Within PET-OMAD-S (machine-learned potential), InAl3N2As2 in Cmm2 (remark: doubtful: it relaxed to a cell whose proportions differ from the given one's by over 8%) is found to have a cell volume per atom of 16.9 Å3/atom.
Zn₃SiSe₂F₆ in P3̄m1, no. 164 (keeping the Zn₃SiS₂F₆ lattice) was studied in SCAN+rVV10, where its calculated smallest direct gap equals 3.437 eV.
F in Fmmm, no. 69 (at p = 6 GPa) was studied in r2SCAN+D3(BJ), where its m_h* (harmonic average over directions) equals 2.063 mₑ.
AlB2-type CrB₂ in P6/mmm, no. 191 (under biaxial strain of +1.5% in the (0001) plane) was studied in BEEF-vdW (remark: doubtful; without LO-TO splitting), where its highest-frequency Γ mode without LO–TO splitting equals 867 cm^-1.
C₃₈H₄₀Cl₆N₆O₂S₂ in P1̄, no. 2 (at p = 1 GPa) was studied in DFT-LDA (remark: doubtful: the cell isn't fully relaxed), where its m_h* (harmonic average over directions) equals 0.712 mₑ.
Within DFT-LDA, HfSe in P6₃/mmc, no. 194 (remark: doubtful) is found to have a mean Fermi speed of 4.478 10⁵ m/s.
MgCdZnSnS₄ in I4̄, no. 82 was studied in GGA-PBEsol, where its CBM effective mass equals 0.51 mₑ.
Within mBEEF, Sr2IrPtSi2 in P-4m2 is found to have a formation energy per atom of -0.75 eV per atom.
Within r2SCAN0, Cs6OSe2 in P-3m1 (on the lattice of Rb6OSe2) is found to have a calculated smallest direct gap of 4.430 eV.
Within PET-MAD-S 1.6 (machine-learned potential), AgBi2S3F in P21/m is found to have a cell volume per atom of 22.0 Å3/atom.
C₁₄H₂₄CoN₂O₁₅P₄ in C2/c, no. 15 was studied in rVV10, where its magnetization M equals 0.05 Bohr magnetons per atom.
BaMnSb₂ in P4/nmm, no. 129 was studied in DFT-LDA, where its magnetization M equals 0.00 Bohr magnetons per atom.
NaMoTl₂F₆ in Fm3̄m, no. 225 was studied in MS1, where its formation energy per atom equals -2.21 eV per atom.
Within SCAN+rVV10, HfTeF2 in Pmmn (remark: doubtful: it includes the strain energy of another functional's geometry) is found to have a formation energy per atom of -2.63 eV per atom.
hexagonal LiO in P63/mmc (+1.5% uniaxial strain along [1-100], other dimensions held) was studied in r2SCAN meta-GGA, where its calculated bandgap energy equals 2.77 eV. In the lab, unstrained LiO (P63/mmc) shows an optical gap of 3.0 eV (powder, 295 K, UV/Vis diffuse reflectance).
Within r2SCAN meta-GGA, Ga₇N₆Sb in R3m, no. 160 is found to have a crystal density of 6.022 g/cc, a mean NN distance of 2.005 Å, a lattice constant a of 3.178 Å, a c-axis length of 65.63 Å and an avg. NN distance at the N site (4 neighbors) of 1.951 Å.
VRuNiSi₃ in Pmm2, no. 25 was studied in MACE-MPA-0 (machine-learned potential), where its cell volume per atom equals 14.7 Å3/atom.
Within DFT-LDA, LaMnAl₆ in P4/mmm, no. 123 (ferromagnetic order) is found to have a density of states within about 0.4 eV of the Fermi energy of 0.606 states/eV per atom, a spin polarisation in the vicinity of the Fermi level of -34.27 % and a highest spin magnetic moment among all atomic sites of 1.782 μ_B.
Within r2SCAN meta-GGA, MgBi2O6 in Cmmm is found to have a crystal density of 7.690 g/cc, a mean NN distance of 2.074 Å, a lattice constant a of 6.744 Å, a lattice parameter b of 6.937 Å and a c-axis length of 9.937 Å.
Sc5Sn3 in P63/mcm was studied in r2SCAN meta-GGA, where its density of states within about 0.4 eV of the Fermi energy equals 0.667 states/eV per atom.
VCu₂Ge in I4/mmm, no. 139 (+2% axial strain in the [110] direction) was studied in r2SCAN meta-GGA, where its lattice constant a equals 3.623 Å, its c-axis length equals 7.944 Å, its crystal density equals 7.984 g/cc, its mean NN distance equals 2.538 Å, its minimum first-shell distance around Ge equals 2.538 Å and its longest Ge bond length in the first coordination shell equals 2.688 Å.
Within DFT-LDA, Sr2Se3 in P-1 is found to have a formation energy per atom of -1.61 eV per atom.
Within M06-HF, Zn3HgSSe3 in Pm is found to have a photon energy at which the absorption coefficient reaches 10 μm⁻¹ of 7.073 eV, a reflectance at 589 nm of 11.16 %, a refractive index at a wavelength of 589 nm of 2.003, an imaginary part of the refractive index at 589 nm of 0.000, a refractive index at a wavelength of 193 nm of 2.364 and an imaginary part of the refractive index at 193 nm of 0.000.
Within GGA-PBEsol, AlB₄N₅ in I4̄, no. 82 is found to have an elastic constant C33 of 615.7 GPa, an elastic constant C44 of 328.9 GPa, a ν_VRH of 0.182, a Vickers hardness (empirical model) of 40.56 GPa, a longitudinal wave velocity of the polycrystalline aggregate of 14.08 km s⁻¹ and a polycrystalline transverse sound velocity of 8.777 km s⁻¹.
Within OFR2, Li₇Mn₅O₁₂ in P2/m, no. 10 (under biaxial strain of -1% in the (100) plane) is found to have a magnetization M of 0.50 Bohr magnetons per atom.
SnO₂ in I4/m, no. 87 was studied in HSE06 hybrid DFT, where its calculated smallest direct gap equals 3.804 eV. In experiments on SnO2 (P42/mnm), the band gap is 3.5 eV (n-type electrode).
Within GGA-PBEsol, Cs₂HgSnS₄ in C2, no. 5 is found to have a formation energy per atom of -0.77 eV per atom.
ZrTaSn₂Se₈ in P2/m, no. 10 was studied in r2SCAN+D3(BJ), where its formation energy per atom equals -0.80 eV per atom.
Within GGA-PBEsol, FeCoAl in P6₃/mmc, no. 194 is found to have a cell volume per atom of 11.5 Å3/atom.
FeZn₆ in Fm3̄m, no. 225 was studied in GGA-PBEsol, where its bulk modulus equals 109 GPa.
Pd₂GeO₆ in C2/m, no. 12 was studied in MS-PBEl, where its calculated smallest direct gap equals 2.007 eV.
α-O in C2/m, no. 12 (under biaxial strain of -3% in the (100) plane) was studied in rVV10, where its lattice constant a equals 5.869 Å, its lattice parameter b equals 3.251 Å, its c-axis length equals 4.112 Å, its crystal density equals 1.585 g/cc, its mean NN distance equals 1.228 Å and its minimum first-shell distance around O equals 1.228 Å. Experimentally, unstrained O2 (α, C2/m) has a density of 1538 kg/m³.